Computed values

LDA predicts that the (010) surface of Ge2STe [Cm] (8.0 Å film) has an electron affinity χ of 4.32 eV.
PBE predicts that the (101̄0) surface of hexagonal CoZn [P6₃/mmc, #194] (4.5 Å thick layer) has a net spin moment of 0.72 μB per atom.
r²SCAN+rVV10 predicts that the (100) surface of PtNiAl2 [P21] (4.7 Å film) (remark: doubtful: it includes the strain energy of another functional's geometry) has a surface energy γ of 1.92 J m⁻².
PET-OMat-S (machine-learned potential) gives orthorhombic RuCoNi₂PtAl₅ [Amm2, #38] a VRH shear modulus G of 71.05 GPa, a modulus of elasticity (Hill average) of 187.3 GPa, a Γ-point frequency of the computational cell's topmost phonon branch of 363.8 cm^-1, a mixing energy relative to RuCoNi₃Al₅ and RuCoPt₃Al₅ in the Amm2 structure of 2.322 meV atom⁻¹, a Poisson's ratio (Voigt–Reuss–Hill average) of 0.318 and a longitudinal sound velocity vl (polycrystalline) of 5.820 km/s.
PBE0@PBE predicts that a sheet of Ge2CO2 [I-4m2] (5 layers) has an IP of 8.72 eV.
PBE gives the (112̄0) surface of hexagonal TaCu [P6̄m2, #187] (9.8 Å thick layer) a work function φ of 3.75 eV.
PET-OMat-S (machine-learned potential) predicts that a Ti-for-In substitution (Ti_In) in spinel cadmium indate [Fd3̄m, #227] (1 of 8 replaced) has a substitution energy of -3.35 eV.
rev-vdW-DF2 predicts that TaMo2N3 [Pmm2] has an electronic density of states near the Fermi level (within about 0.4 eV) of 0.445 states/eV per atom.
r2SCAN gives Bi substituting for Ge in GeSiC2 [P-4m2] (1 in 8) (remark: doubtful: it includes the strain energy of another functional's geometry) a substitution energy of 4.91 eV.
PET-MAD-S 1.6 (machine-learned potential) predicts that monoclinic Hg₄Zn₄SeS₃Te₄ [Pm, #6] has a Γ-point frequency of the computational cell's topmost phonon branch of 303.0 cm^-1 and a mixing energy relative to HgZnSTe and HgZnSeTe in the R3m structure of -2.040 meV atom⁻¹.
PBEsol gives H substituting for O (site 3 of 3) in Ba3Ti2O7 [Fmm2] (1 in 14) (remark: doubtful: the moment doesn't fit the electron count, so bands are partly filled on this k-mesh) a total spin moment per cell of 0.622 μB and a largest local spin magnetic moment μ_spin of 0.116 μB.
PBE predicts that orthorhombic PdNiSi₂ [Pmc2₁, #26] has an electronic density of states near the Fermi level (within about 0.2 eV) of 0.247 states/eV per atom.
SevenNet-0 (machine-learned potential) predicts that a neutral missing O atom (v_O) (site 2 of 3) in orthorhombic tantalum pentoxide [Cmmm, #65] ((001) biaxial strain ε = -1%, 28-atom cell, Ta-rich limit) has a formation enthalpy of 1.79 eV.
RPBE predicts that the (001) surface of monoclinic Al₄SiO₈ [C2/m, #12] (22.1 Å thick layer) (remark: doubtful: it includes the strain energy of another functional's geometry) has a surface energy γ of 1.72 J m⁻².
LDA predicts that the (101̄0) surface of hexagonal Laves phase NbFe₂ (8.1 Å thick layer) has a computed bandgap of 0.00 eV.
PBEsol gives the (110) surface of tetragonal HfTiN₂ [P4/mmm, #123] (8.8 Å thick layer) an electronic density of states near the Fermi level (within about 0.2 eV) of 0.502 states/eV per atom.
PW91 predicts that a (001) film of TeO2 (about 9 Å thick, with Si for the outermost Te) has an IP of 6.45 eV.
PBE gives orthorhombic Ta₂NbCN₂ [Amm2, #38] a volume of 11.7 Å³ per atom.
SevenNet-0+D3(BJ) (machine-learned potential) predicts that the (11-20) surface of CuPt-ordered Ga2PAs [R3m] (5.8 Å film) has a surface energy γ of 0.90 J m⁻².
PBEsol gives rhombohedral In₂GaAl₂As₅ [R3m, #160] an incompressibility of 64 GPa.
PBE gives the (110) surface of beta′-MgAg (11.6 Å thick layer) an electronic density of states near the Fermi level (within about 0.2 eV) of 0.339 states/eV per atom.
PBEsol+D3(BJ) gives the (111) surface of strontiofluorite (strontium fluoride) (16.6 Å thick layer) a computed bandgap of 6.79 eV.
r2SCAN predicts that the (010) surface of orthorhombic hafnium titanate [P2₁2₁2, #18] (10.1 Å thick layer) has an IP of 7.08 eV.
PBE gives the (11-20) surface of RbYS2 [R-3m] (4.1 Å film) a computed bandgap of 2.97 eV. Experiment gives RbYS2 (R-3m) a band gap of 4.04 eV (doped, band edge in photoluminescence excitation).